Q: What does r2SCAN+rVV10 give for LiAgCu2I4 (P-42m)?
A: The V/N is 28.1 Å^3/atom.

Q: What does HSE06 give for layered LiCrO2 (R-3m)?
A: The V/N is 8.7 Å^3/atom.
Measurements on LiCrO2 (R-3m) find a volume of 8.76 Å³/atom (diffraction).

Task: estimate the r2SCAN result for CuInLa (P-62m, hexagonal).
Answer: V/N 23.5 Å^3/atom

Q: What does r2SCAN give for AgIrF7 (C2/m)?
A: The V/N is 18.4 Å^3/atom.
As measured, AgIrF7 (Pnma) has a volume of 15.35 Å³/atom (diffraction).

Q: What does PBE+U give for Ca2FeNbO6 (R3)?
A: The V/N is 12.9 Å^3/atom.

Task: estimate the PBE result for Be3Tc (P63/mmc, hexagonal).
Answer: V/N 9.6 Å^3/atom

Q: What does r2SCAN give for Cu4Te4Ti (R3m, rhombohedral)?
A: The V/N is 23.5 Å^3/atom.

Task: estimate the r2SCAN result for GaIr4LiMn2 (R-3m, rhombohedral).
Answer: V/N 13.3 Å^3/atom

Task: estimate the r2SCAN+rVV10 result for BaPb2I6 (R-3).
Answer: V/N 45.2 Å^3/atom

Task: estimate the r2SCAN+U result for CoFeK3O5 (P1, triclinic).
Answer: V/N 17.8 Å^3/atom

Task: estimate the r2SCAN result for CaEu3MgTe5 (R3m, rhombohedral).
Answer: V/N 33.0 Å^3/atom

Task: estimate the r2SCAN+rVV10 result for CrPS3 (C2/m, monoclinic).
Answer: V/N 19.9 Å^3/atom

Task: estimate the r2SCAN result for Na5O6Pu (C2/m, monoclinic).
Answer: V/N 12.7 Å^3/atom

Q: What does r2SCAN give for B12Ca3Si2 (Cmmm, orthorhombic)?
A: The V/N is 11.7 Å^3/atom.

Task: estimate the PBE result for CaCl6CsY (P312, trigonal).
Answer: V/N 37.6 Å^3/atom

Task: estimate the r2SCAN+rVV10 result for CsInSe3Sr (Cmcm, orthorhombic).
Answer: V/N 34.8 Å^3/atom

Q: What does r2SCAN+U give for BeMnO4Ti (Imma, orthorhombic)?
A: The V/N is 9.7 Å^3/atom.

Task: estimate the PBE result for Ga3Nd4Ni5 (Pm, monoclinic).
Answer: V/N 19.0 Å^3/atom

Q: What does r2SCAN+U give for CuCoF6 (C2/c)?
A: The V/N is 11.0 Å^3/atom.

Task: estimate the r2SCAN result for MgPd2Ag (I4/mmm).
Answer: V/N 15.8 Å^3/atom

Task: estimate the PBE result for CeMg2Cd3Zn (Fmm2).
Answer: V/N 22.6 Å^3/atom

Q: What does r2SCAN+rVV10 give for Cd2O6SrTe (P21, monoclinic)?
A: The V/N is 13.0 Å^3/atom.

Q: What does r2SCAN+U give for Rb2Li4O3 (C2/m)?
A: The V/N is 13.4 Å^3/atom.

Q: What does r2SCAN give for AgCrTe2 (R3m, rhombohedral)?
A: The V/N is 26.3 Å^3/atom.